Computed values

[HSE06+D3(BJ)] TiSn₂S₆ in C2/m, no. 12: computed band gap = 1.02 eV
[DFT-r2SCAN] LaAgAl₆ in P4/mmm, no. 123: computed band gap = 0.00 eV
[DFT-r2SCAN] GeSi₅ in I4̄m2, no. 119, -2.4% strain applied along the [001] axis: computed band gap = 0.41 eV
[GW (G0W0 from r2SCAN)] HgZn₇S₆Te₂ in P3m1, no. 156, (0001) in-plane biaxial strain of +3%: computed band gap = 1.31 eV
[r2SCAN+SOC] ZrNb₃C₂N₂ in P3m1, no. 156: computed band gap = 0.00 eV
[DFT-HSE06] CuGa₃As₂Se₂ in P4̄m2, no. 115, P = 1.5 GPa: computed band gap = 1.05 eV
[DFT-HSE06] Au₃PSe₄ in Pmn2₁, no. 31: computed band gap = 1.14 eV
[WC] ScAlN₂ in I4₁/amd, no. 141, P = 4 GPa: computed band gap = 0.85 eV
[DFT-HSE06] TiTa₂Nb₅ in I4/mmm, no. 139, at the lattice parameters of TiTa₂W₅: computed band gap = 0.00 eV
[DFT (LDA)] Cd3Hg3S4Se2 in P3m1: computed band gap = 0.00 eV
[DFT-HSE06] ZnInPTe in R3m, no. 160: computed band gap = 1.24 eV
[optB86b-vdW] α-tin monosulfide, +2% strain applied along the [001] axis: computed band gap = 1.02 eV [experiment: unstrained SnS (orthorhombic (GeS-type, Pnma)): band gap 1.16 eV (single crystal, 20 K, x-polarised optical absorption)]
[DFT-HSE06] ScGaAlN₃ in I4mm, no. 107, [001] axis strained by +1.6%, remaining dimensions unchanged: computed band gap = 2.00 eV
[DFT-HSE06] BaC₂ (barium carbide) in C2/c, no. 15: computed band gap = 3.58 eV
[HSE06+D3(BJ)] dehydroxylated pyrophyllite (Al2Si4O11) in P-1: computed band gap = 6.18 eV
[DFT-HSE06] In₃GaSb₄ in R3̄m, no. 166: computed band gap = 0.00 eV